Simulation summary

A (010)-oriented surface of BaCu<sub>2</sub>HfSe<sub>4</sub> (I222, No. 23) (film thickness 11.5 Å) was studied in DFT (PBEsol), where its VBM depth below vacuum equals 5.55 eV.

Within TM, a neutral Ni-on-Co antisite (next to 8 Co and 4 Fe) in Fe2Co5Ni (I4/mmm) (32-atom cell, from the pure elements) (remark: doubtful: it includes the strain energy of another functional's geometry) is found to have an energy of formation of -0.15 eV.

Within r2SCAN meta-GGA, L10 CoPt (P4/mmm) is found to have a unit-cell parameter a of 2.674 Å and a length of lattice vector c of 3.730 Å. In experiments on CoPt (P4/mmm), a = 2.691, c = 3.684 Å (diffraction).

Within PET-OMAD-S (machine-learned potential), V4N3 (I4/mmm) is found to have a formation energy from the elements of -1.19 eV atom⁻¹.